Computed values

Calculations on trinickel phosphide (space group Pm-3m) with DFT (LDA) yield a lowest zone-center optical phonon frequency (negative if imaginary) of 141.7 1/cm. With PET-MAD-S 1.6 (machine-learned potential), we obtain for CsTe2O6 (space group R-3m) (+2% biaxial strain in the (11-20) plane) (remark: doubtful) a volume per atom of 16.3 Å³/atom. When unstrained CsTe2O6 (R-3m) is measured, the volume is 15.55 Å³/atom (298 K, diffraction). Calculations on rorisite (CaFCl) (space group P4/nmm) with AM05 (remark: without LO-TO splitting) yield a highest-frequency Γ mode without LO–TO splitting of 337 1/cm. Calculations on Cd2HfZrO6 (space group P4/mmm) with DFT-PBE (remark: without LO-TO splitting) yield a highest-frequency Γ mode without LO–TO splitting of 776 1/cm. Calculations on bismuth antimonate (space group Cmmm) (uniaxial [001] strain of +2.4%) with DFT (LDA) yield a calculated Eg^dir of 1.615 eV. With DFT-PBEsol, we obtain for RbCuTiN2 (space group P-4m2) (uniaxial [001] strain of -0.75%) a volume per atom of 16.2 Å³/atom. Calculations on NbW3CN3 (space group P3m1) with DFT-PBEsol yield a crystal density of 14.05 g cm⁻³, a ⟨dNN⟩ of 2.177 Å, a cell parameter a of 2.891 Å, a unit-cell edge length c of 11.41 Å and an avg. NN distance at the Nb site (6 neighbors) of 2.247 Å. Calculations on a 2D sheet of germanium selenide with hybrid DFT (HSE06) yield a calculated VBM–CBM gap of 1.26 eV.